Simulation summary

- C₅Ge₃Pb₂Si₆ [#156]: PET-MAD-S 1.6 (machine-learned potential) volume 16.1 Å3/atom
- nickel(II) oxide [#166]: PBE+U maximum local spin moment 1.764 μ_B; vs experimental value: ordered moment = 2 μB (rhombohedral, for Ni, neutron diffraction)
- CsCoZn3F9 [P-6c2]: PBE+U enthalpy of formation -2.60 eV per atom
- AsB₃GaN₃ [#25]: PBE0@PBE calculated minimum direct band gap 2.296 eV
- Ag₃Al₈Ti [#21]: PBE calculated energy gap 0.00 eV
- cesium manganese iodide [#194], -1.2% biaxial strain parallel to (0001): PBE+U net magnetic moment μ 0.00 μB per atom
- CsGa₇ [#166], ε_[1-100] = -4.5%, uniaxial: PET-OMAD-S (machine-learned potential) volume 22.0 Å3/atom; vs experimental value: unstrained CsGa7 (R-3m): volume = 22.97 Å³/atom (diffraction)
- chromium antimonate [#63]: r2SCAN (remark: not the ground state) calculated density 5.389 g/cm^3, mean nearest-neighbour distance 1.903 Å, cell parameter a 5.482 Å, length of lattice vector b 8.810 Å, c-axis length 6.067 Å, average of the 4 shortest interatomic distances from the Sb site 1.903 Å
- ordered CuGa₀.₅Al₀.₅O₂ [#164]: r2SCAN electron effective mass 0.54 m_0
- Ru3Ir2Co [P-3m1], +0.75% uniaxial strain along [0001]: PBEsol mean transverse strain ε_trans -0.125 %
- dhcp Co [P63/mmc]: LDA average DOS within approximately ±0.2 eV of the Fermi level 1.012 states/eV per atom, average Fermi velocity 2.892 10⁵ m/s, spin polarization around the Fermi energy -50.65 %, maximum local spin moment 1.533 μ_B, relative total energy (I4/mmm phase taken as zero) -127.7 meV/atom; vs experimental value: Co (phase not stated): ordered moment = 1.71 μB (for Co, spin moment, 3d plus 4s, neutron diffraction)
- cubic double perovskite strontium zinc tungstate, under 2 GPa: PBE electron effective mass 1.65 m_0